Simulation summary

The (010) facet of rubidium hydrosulfide (RbHS) [P2<sub>1</sub>/m, no. 11] (15.1 Å film) was studied in GW (G0W0 from r2SCAN) (remark: doubtful), where its computed smallest direct gap equals 5.856 eV.

Within r2SCAN, Bi<sub>2</sub>S<sub>2</sub>Se (010) [Immm, no. 71] (8.3 Å film) is found to have a computed smallest direct gap of 0.939 eV.

The (010) surface of Cs2TiF4Cl2 [C2/m] (13.7 Å film) was studied in HISS+SOC, where its computed smallest direct gap equals 5.502 eV.

CsF<sub>5</sub>Pb<sub>2</sub> (100) [I4/mmm, no. 139] (9.4 Å film) was studied in HSE06 (remark: doubtful: the cells may differ in a second way, such as a distortion that only some of them made, so their differences needn't come from the stated change), where its computed smallest direct gap equals 5.493 eV.

Within r2SCAN, the (11-20) surface of rhombohedral KO3I [R3m] (6.2 Å film) is found to have a computed smallest direct gap of 3.938 eV. When bulk KO3I (P1) is measured, the optical gap is 4.02 eV (single crystal, 298 K, optical absorption edge).

AsGa<sub>4</sub>NP<sub>2</sub> (11-20) [P3m1, no. 156] (3.7 Å film) was studied in HSE06, where its computed smallest direct gap equals 3.154 eV.

Within sX-LDA, a sheet of Pd3V2S8 [P-3m1] (3 layers) is found to have a computed smallest direct gap of 2.064 eV.

CdMg<sub>2</sub>S<sub>2</sub>Se [Cmc2<sub>1</sub>, no. 36] was studied in HISS, where its computed smallest direct gap equals 3.869 eV.

BiBrSr<sub>4</sub>Te<sub>2</sub> (100) [I4/mmm, no. 139] (9.9 Å film) was studied in AM05, where its computed smallest direct gap equals 1.318 eV.

Ag<sub>2</sub>F<sub>8</sub>Sb (001) [C2/m, no. 12] (8.8 Å film) was studied in HSE06, where its computed smallest direct gap equals 0.793 eV.

Within MS1, a (100) slab of Bi<sub>2</sub>CsF<sub>7</sub> (about 7 Å thick (on the ordered crystal's own axes)) is found to have a computed smallest direct gap of 3.951 eV.

HgS<sub>3</sub>TeZn<sub>3</sub> (11-20) [P3m1, no. 156] (4.0 Å film) was studied in LDA, where its computed smallest direct gap equals 2.407 eV.

Within HSE06, CaCl<sub>4</sub>CsRb (100) [I4mm, no. 107] (8.0 Å film) is found to have a computed smallest direct gap of 5.667 eV.

The (100) facet of bismuth orthoborate (BiBO<sub>3</sub>) [P2<sub>1</sub>/c, no. 14] (12.4 Å film) was studied in MS-PBEl, where its computed smallest direct gap equals 3.828 eV.

Within HSE06+D3, S<sub>8</sub>Sn<sub>3</sub>Ti [P2/m, no. 10] is found to have a computed smallest direct gap of 1.646 eV.

Within HISS+SOC, an ultrathin sheet of At<sub>2</sub>Pb [R-3m, no. 166] (3 layers) is found to have a computed smallest direct gap of 1.024 eV.

Within r2SCAN, Na<sub>2</sub>O<sub>2</sub>Sr (11-20) [P-3m1, no. 164] (5.6 Å film) is found to have a computed smallest direct gap of 1.957 eV.

The (001) surface of GaP [P42/mnm] (7.7 Å film) was studied in PBEsol, where its computed smallest direct gap equals 1.554 eV. Measurements on bulk GaP (F-43m) find a smallest direct gap of 2.78 eV (298 K, at zone centre).

An ultrathin sheet of CaITeTl [R3m, no. 160] (2 layers) was studied in HISS, where its computed smallest direct gap equals 1.379 eV.

Within HSE06, the (010) surface of ZrGeO4 [P21/c] (4.7 Å film) is found to have a computed smallest direct gap of 4.580 eV.

Lu2Zr2O7 [C2/m] was studied in LDA, where its computed smallest direct gap equals 4.205 eV.

AlHRbSb (11-20) [R3m, no. 160] (8.7 Å film) was studied in HSE06, where its computed smallest direct gap equals 1.808 eV.

Within HSE12s, a sheet of YI3 [R-3] (2 layers) is found to have a computed smallest direct gap of 4.118 eV.

Within HSE06, BaBi<sub>2</sub>O<sub>6</sub> [P-31m, no. 162] is found to have a computed smallest direct gap of 2.987 eV. In experiments on BaBi2O6 (P-31m), the band gap is 2.6 eV (powder, 295 K, diffuse reflectance).

Within N12, the (11-20) surface of In4N3As [P3m1] (5.5 Å film) is found to have a computed smallest direct gap of 0.423 eV.

ScTe<sub>3</sub>Y (010) [P2<sub>1</sub>/m, no. 11] (8.4 Å film) was studied in HISS+SOC, where its computed smallest direct gap equals 1.857 eV.

Within HSE06, the (110) surface of InAsO4 [I41/amd] (9.7 Å film) is found to have a computed smallest direct gap of 3.647 eV.

Within BEEF-vdW, BiLuO<sub>3</sub> (11-20) [R3c, no. 161] (11.8 Å film) is found to have a computed smallest direct gap of 2.842 eV.

Within r2SCAN+D3(BJ), 1T-HfSe2 [P-3m1] is found to have a computed smallest direct gap of 1.788 eV. Experiment gives HfSe2 (P-3m1) a smallest direct gap of 2.02 eV (1T, reflectivity).

Within optB88-vdW, an ultrathin sheet of GaInSTe [R3m, no. 160] (2 layers) is found to have a computed smallest direct gap of 0.933 eV.

The (11-20) facet of lithium antimonate (LiSbO<sub>3</sub>) [R-3c, no. 167] (7.8 Å film) was studied in HSE06, where its computed smallest direct gap equals 2.824 eV.

Within r2SCAN, H<sub>4</sub>K<sub>2</sub>Mg (001) [I4/mmm, no. 139] (13.4 Å film) is found to have a computed smallest direct gap of 3.466 eV.